DFT results

We ran DFT-LDA on orthorhombic germanium monoxide in Cmc2₁ (pressure: 1 GPa) and found that its computed energy gap is 1.50 eV.
We ran DFT (PBEsol) on SiPb in I-4m2 and found that its D(E) averaged from about 0.2 eV below to about 0.2 eV above EF is 0.494 states/eV per atom.
We ran DFT (PBE) on tetragonal Ba₂Cu₃O₈Y in P4/mmm and found that its cell volume per atom is 12.7 Å3/atom.
When HfSiC2 in P3m1 (-1% biaxial strain in the (11-20) plane) is calculated with PET-MAD-S 1.6 (machine-learned potential), the energy relative to the unstrained structure is 3.057 meV/atom and the average in-plane normal stress (+ tensile, − compressive) is -3.774 GPa.
When monoclinic ordered Si₂.₅Ge₀.₅N₄ in Pm is calculated with mBJ, the computed Eg (direct) is 5.380 eV.
When rhombohedral ordered Mg₀.₂Cd₀.₂Zn₀.₆S in R3m is calculated with DFT (PBE), the ΔHf is -0.88 eV atom⁻¹.
When trigonal Al₃Pt₂ in P-3m1 (pressure: 12 GPa) is calculated with DFT-LDA, the computed energy gap is 0.00 eV.
When L12 Pd3Fe in Pm-3m is calculated with SevenNet-0 (machine-learned potential), the bulk modulus B is 160 GPa. When it is measured, the bulk modulus is 188 GPa (atomically ordered cubic (Cu3Au type), single crystal, high-pressure single-crystal neutron diffraction).
We ran DFT (PBE) on trigonal AlAsGa₂P₂ in P3m1 (at the lattice parameters of In₂AlP₂As) and found that its average nearest-neighbor distance is 2.530 Å and its Ga-site bond length averaged over the 4 nearest neighbours is 2.545 Å.
When γ-tungsten trioxide is calculated with r2SCAN meta-GGA, the computed energy gap is 2.08 eV. In the lab, it shows a band gap of 2.8 eV (monoclinic).
We ran r2SCAN+D4 on NaLi2Te3 in P-62m and found that its computed energy gap is 0.00 eV.
When tetragonal ordered AlTa₀.₅Nb₀.₅O₄ in I-4 is calculated with MACE-MPA-0 (machine-learned potential), the bulk modulus B is 196 GPa.
We ran DFT (PBEsol) on cubic perovskite lithium barium hydride and found that its cell volume per atom is 12.4 Å3/atom.
When monoclinic C₂Lu₂O₇ in C2/m is calculated with DFT (PBEsol), the calculated density is 7.099 g/cc, the average nearest-neighbor distance is 1.524 Å, the unit-cell parameter a is 6.539 Å, the cell length b is 8.332 Å, the cell length c is 4.242 Å and the β angle of the conventional unit cell is 100.4 deg.
When a two-dimensional (2D) nanosheet of Cd₃Cl₁₈Pb₂Si (at the lattice parameters of Zn₃Pb₂SiCl₁₈) is calculated with r2SCAN meta-GGA, the average nearest-neighbor distance is 2.455 Å, the thickness d from the bottommost to the topmost atom is 3.055 Å and the Cd-site bond length averaged over the 6 nearest neighbours is 2.605 Å.
When hexagonal AsHgK in P6₃/mmc is calculated with MACE-MPA-0 (machine-learned potential), the cell volume per atom is 31.4 Å3/atom. In the lab, it shows a volume of 29.24 Å³/atom (diffraction).